Simulation summary

- fcc YH<sub>2</sub>: r2SCAN0 formation energy -0.82 eV per atom [measured: formation enthalpy = -226 kJ/mol]
- corundum-type Mg4Ta2O9 in P-3c1: r2SCAN0 static dielectric constant κ 11.3 [measured: static permittivity = 11.5 (ceramic, microwave frequency)]
- Gd2CuO4 in I4/mmm: r2SCAN0 theoretical band gap 4.05 eV [measured: optical gap = 1.36 eV]
- Be2SiO4 in R-3: DFT-HSE06 elastic stiffness coefficient c<sub>33</sub> 402 GPa, elastic stiffness coefficient c<sub>44</sub> 92.1 GPa, elastic stiffness coefficient c<sub>66</sub> 97.2 GPa [measured: C33 = 391 GPa (phenacite, single crystal, 298 K), C44 = 91.4 GPa (phenacite, single crystal, 298 K)]
- NaCl-type SnTe, geometry optimized with r2SCAN: r2SCANh theoretical smallest valence-to-conduction band separation at the same k-point 0.40 eV [measured: band gap = 0.18 eV (NaCl type, at L)]
- TaV<sub>2</sub> Laves phase in Fd-3m, cubic: DFT (LDA) bulk modulus B 223 GPa [measured: bulk modulus = 194 GPa (resonant ultrasound spectroscopy)]
- Zr<sub>2</sub>Ga in I4/mcm, tetragonal: vdW-DF-cx a-axis lattice constant 6.641 Å, unit cell dimension c 5.391 Å [measured: a = 6.708, c = 5.437 Å (diffraction)]
- chalcopyrite CuFeS<sub>2</sub>, geometry optimized with r2SCAN: G0W0@r2SCAN theoretical band gap 0.78 eV [measured: band gap = 0.53 eV (chalcopyrite)]
- CaGeO3 perovskite in Pnma: RPBE bulk modulus B 151 GPa [measured: bulk modulus = 194 GPa (orthorhombic perovskite, single crystal, high-pressure single-crystal X-ray diffraction)]
- Zn2P2S6 in C2/m, on the r2SCAN+rVV10 structure: HISS theoretical smallest valence-to-conduction band separation at the same k-point 4.08 eV
- rutile MgF<sub>2</sub>: r2SCAN+D3 average volume per atom 10.7 A^3/atom [measured: volume = 10.88 Å³/atom (diffraction)]
- α-SnS in Pnma, orthorhombic: r2SCAN+rVV10 (remark: of the electrons alone, at long wavelengths) index of refraction (n) 3.53, refractive index anisotropy (Δn) 0.262 [measured: SnS (Pnma): refractive index = 3.6 (single crystal, doped, infrared reflectivity)]
- Mg7Si4O14(OH)2 in C2: DFT (LDA) a-axis lattice constant 10.080 Å, b-axis length 11.483 Å, unit cell dimension c 5.614 Å, angle β between lattice vectors a and c 126.57 °
- Yb<sub>2</sub>Ti<sub>2</sub>O<sub>7</sub> in Fd-3m, cubic: DFT-HSE06 magnetization M 0.18 Bohr magnetons per atom
- 3C-SiC in F-43m, on the r2SCAN structure: DFT-PBEsol (remark: on the structure from r²SCAN) ε<sub>∞</sub> 7.06 [measured: electronic permittivity = 6.52 (3C, 300 K)]
- TlCr5Se8 in C2/m: optB88-vdW magnetization M 0.21 Bohr magnetons per atom